Computed values

DFT (PBE) gives hexagonal Hg2AsF (space group P-6m2) (under biaxial strain of -1.5% in the (0001) plane) (remark: doubtful) an E(ε) − E(0) of 3.715 meV per atom.

HSEsol gives monoclinic SnPSe3 (space group P2_1/c) a calculated energy band gap of 1.89 eV. In experiments on it, the band gap is 1.73 eV (single crystal).

DFT (PBE) predicts that orthorhombic Ti2NbVO8 (space group Pmmm) (under biaxial strain of -0.5% in the (001) plane) has a volume per atom of 10.8 Å³ per atom.

DFT (LDA) gives tetragonal KNbO3 (+2.25% biaxial strain in (001), no Poisson relaxation) a min. optical phonon freq. at Γ (imag. as negative) of -230.8 cm^-1, an orientationally averaged electronic relative permittivity ε_r,∞ of 6.202, a directionally averaged long-wavelength refractive index of 2.490 and a birefringence Δn (n_e − n_o) of -0.144. When unstrained KNbO3 (Amm2) is measured, the electronic permittivity is 4.69 and the refractive index is 2.21 (single crystal). When unstrained KNbO3 (orthorhombic, Amm2) is measured, the size of the birefringence is 0.1323 (single crystal, at 1064 nm).

DFT (LDA) predicts that CaLa2TiO6 (space group P21/c) has a calculated smallest valence-to-conduction band gap at the same k-point of 3.296 eV.

DFT (LDA) gives NbO2 (space group I41/amd) (+3% uniaxial strain along [001]) a volume per atom of 11.7 Å³ per atom. As measured, unstrained NbO2 (I41/a) has a volume of 11.69 Å³/atom (diffraction).

DFT (PBEsol) predicts that CdCo2SnO6 (space group R3) has a volume per atom of 10.5 Å³ per atom.

PBE+D3(BJ) gives trigonal ordered SbTe0.5Se0.5 (space group P3m1) a shear modulus (VRH average) of 28.07 GPa, an aggregate Young's modulus Y (VRH) of 69.47 GPa, a C11 of 91.93 GPa, a C12 of 23.18 GPa, a C13 of 30.51 GPa and a C33 of 54.06 GPa.

DFT (r2SCAN) gives monoclinic Cr4ZrVC4 (space group C2/m) a density of states within about 0.2 eV of the Fermi energy of 0.673 states/eV per atom, a spin polarisation of the electronic states near the Fermi level of 47.60 % and a maximum spin magnetic moment on a single atom of 1.478 μB.

DFT (PBE) predicts that orthorhombic Ni3Fe (space group Pmmn) (applied [100]–[001] shear of +4.5%) has a net magnetic moment μ of 1.13 μB/atom. In experiments on unstrained Ni3Fe (Pm-3m), the saturation moment per atom is 1.183 μB (magnetic induction).

DFT (r2SCAN) predicts that Nb2Ti3W3N8 (space group P3m1) has a density of states within about 0.4 eV of the Fermi energy of 0.328 states/eV per atom.

DFT (PBEsol) gives orthorhombic MoSnSe4 (space group Imma) (remark: without LO-TO splitting) a highest phonon wavenumber at q = 0 (without LO–TO splitting) of 248 cm^-1.

DFT (PBE) gives hexagonal LaCl3 (space group P6_3/m) (-2.4% biaxial strain in (0001), no Poisson relaxation) a min. optical phonon freq. at Γ (imag. as negative) of 81.02 cm^-1, an orientationally averaged electronic relative permittivity ε_r,∞ of 3.863, a directionally averaged long-wavelength refractive index of 1.966 and a birefringence Δn (n_e − n_o) of 0.084. When unstrained LaCl3 (P63/m) is measured, the refractive index is 1.9 (at 335 nm, at emission peak wavelength). When unstrained LaCl3 (hexagonal, P63/m) is measured, the electronic permittivity is 3.71 (single crystal, along c, IR reststrahlen reflection fit).

DFT (PBE) gives a sheet of AgPb4O4Cl (+1% biaxial strain in its plane) a mean NN distance of 2.306 Å, a height difference Δz between the highest and lowest atoms of 5.901 Å, a shortest bond length from Cl to its first coordination sphere of 2.472 Å and a distance from chlorine to the furthest atom in its first coordination sphere of 2.472 Å.

PBE+D3 predicts that monoclinic Mg2CdZnO4 (space group Pm) (remark: doubtful: it includes the strain energy of another functional's geometry) has a formation energy from the elements of -1.92 eV atom⁻¹.

MACE-MPA-0 (machine-learned potential) predicts that tetragonal NiFe2Co (space group I4/mmm) has a min. optical phonon freq. at Γ (imag. as negative) of 142.6 cm^-1.